Simulation summary

Q: What does r2SCAN+D3(BJ)-ATM+SOC give for the ZnMg2S2Se (110) surface (Cmc21) (18.0 Å thin film)?
A: The computed smallest direct gap is 3.405 eV.

Task: estimate the PBEsol+D3 result for CdTe (cadmium telluride) (Pmmn).
Answer: computed smallest direct gap 0.790 eV
In experiments on CdTe (cubic, F-43m), the band gap is 1.44 eV (direct).

Q: What does HSE06 hybrid DFT give for GeSi5 (P21/m)?
A: The computed smallest direct gap is 1.237 eV.

Task: estimate the HSE12s result for the Cu2CaGeSe4 (100) surface (I-42m) (9.1 Å thin film).
Answer: computed smallest direct gap 1.941 eV

Task: estimate the sX-LDA result for a sheet of BiSeBr (P3m1) (4 layers).
Answer: computed smallest direct gap 1.249 eV
When BiSeBr (Pnma) is measured, the smallest direct gap is 1.54 eV (film, room-temperature photoluminescence peak).

Task: estimate the HSE06+D3 result for an ultrathin sheet of barium bismuth oxide (BaBi2O4) (R-3m) (3-layer-thick film).
Answer: computed smallest direct gap 3.806 eV

Q: What does N12-SX give for ordered Ga0.2Al0.8P0.8As0.2 (Imm2)?
A: The computed smallest direct gap is 2.136 eV and the hole mass (harmonic mean over directions) is 0.385 m_e.

Task: estimate the TASK result for a (001) slab of rubidium cadmium fluoride (Rb2CdF4) (I4/mmm) (20.7 Å thin film) (remark: doubtful: the result may have an error that comes from the set-up or the analysis).
Answer: computed smallest direct gap 6.666 eV

Q: What does rMS-RPBEl give for the ordered In0.2Al0.8As0.4Sb0.6 (010) surface (Cm) (6.4 Å thin film)?
A: The computed smallest direct gap is 0.572 eV.

Task: estimate the HISS result for PbAgSeF (P4/nmm).
Answer: computed smallest direct gap 2.737 eV

Task: estimate the BEEF-vdW result for magnesium lutetium titanium oxide (MgLu2TiO6) (R-3).
Answer: computed smallest direct gap 3.493 eV

Q: What does MS-B86bl give for a (001)-oriented slab of Pb3S2Br2 (thickness ≈ 8 Å, indices referred to the ordered cell)?
A: The computed smallest direct gap is 1.938 eV.

Q: What does HSE06 hybrid DFT give for a (001)-oriented slab of PbBa4At4 (film thickness ~11 Å, plane indexed on the ordered lattice, Br replacing the outermost At atoms)?
A: The computed smallest direct gap is 0.986 eV.

Q: What does HSE06+D3(BJ) give for tin platinum sulfide (Sn3Pt2S10) (C2/m)?
A: The computed smallest direct gap is 2.240 eV and the hole mass (harmonic mean over directions) is 1.374 m_e.

Q: What does HISS give for a (010) slab of In2S3 (indium sulfide) (Fddd) (5.4 Å thin film)?
A: The computed smallest direct gap is 3.717 eV.
Experiment gives bulk In2S3 (β, I41/amd) a smallest direct gap of 2.03 eV (300 K, optical).

Task: estimate the r2SCAN meta-GGA result for the (010) surface of AgCuSnTe3 (P21/m) (4.3 Å film).
Answer: computed smallest direct gap 0.438 eV

Task: estimate the r2SCAN meta-GGA result for indium aluminum antimonide (InAl2Sb3) (Imm2).
Answer: computed smallest direct gap 1.271 eV

Q: What does DFT (PBEsol) give for CsBr (P63/mmc)?
A: The computed smallest direct gap is 4.002 eV.
In experiments on CsBr (CsCl type, Pm-3m), the band gap is 7.3 eV (mostly low-temperature values).

Task: estimate the HSE06 hybrid DFT result for Pb3SSeTe (C2/m).
Answer: computed smallest direct gap 0.778 eV

Q: What does HSE06 hybrid DFT give for a (101) slab of barium indium telluride (BaIn2Te4) (P4/nbm) (8.1 Å thin film)?
A: The computed smallest direct gap is 1.937 eV.

Task: estimate the TASK result for calcium cadmium iodide (Ca2CdI6) (C2/m).
Answer: computed smallest direct gap 3.893 eV

Task: estimate the HSE06 hybrid DFT result for the (100) surface of RbLiO (Pnma) (9.7 Å film).
Answer: computed smallest direct gap 1.959 eV

Task: estimate the DFT-LDA result for a (010) slab of calcium magnesium sulfide (CaMg2S3) (Immm) (13.5 Å thin film).
Answer: computed smallest direct gap 2.963 eV

Task: estimate the revTPSS result for a (11-20) slab of potassium rhodium selenide (KRhSe2) (R-3m) (9.6 Å thin film).
Answer: computed smallest direct gap 0.282 eV

Q: What does DFT (PBEsol) give for RbAuS2 (Cmcm)?
A: The computed smallest direct gap is 1.298 eV.

Task: estimate the HSE06 hybrid DFT result for a (11-20) slab of AgAlSe2 (silver aluminum selenide) (P3m1) (3.7 Å thin film).
Answer: computed smallest direct gap 3.406 eV
When bulk AgAlSe2 (I-42d) is measured, the band gap is 2.55 eV.

Q: What does r2SCAN meta-GGA give for the K3F2Br (100) surface (Immm) (10.7 Å thin film)?
A: The computed smallest direct gap is 4.278 eV.

Task: estimate the HSE06 hybrid DFT result for a (100) slab of barium strontium platinum oxide (BaSrPtO3) (C2/m) (19.4 Å thin film).
Answer: computed smallest direct gap 2.057 eV

Task: estimate the DFT-LDA result for the ordered GaP0.5As0.5 (11-20) surface (R-3m) (9.8 Å thin film).
Answer: computed smallest direct gap 0.871 eV
In the lab, GaP0.5As0.5 (alloy, F-43m) shows a smallest direct gap of 2.04 eV (polycrystal, 1e+17 carriers per cm³, 300 K, electroreflectance).

Q: What does HSE06 hybrid DFT give for a (100) film of CdHgS2 (about 10 Å thick ({110} on the underlying cubic axes), with Te for the outermost S)?
A: The computed smallest direct gap is 1.294 eV.

Task: estimate the SCAN+rVV10 result for a (110) slab of Zn2SnO4 (zinc orthostannate) (Cmmm) (9.6 Å thin film).
Answer: computed smallest direct gap 1.937 eV

Q: What does DFT-LDA give for a (110) slab of potassium barium antimonide (KBaSb) (F-43m) (14.4 Å thin film)?
A: The computed smallest direct gap is 0.810 eV.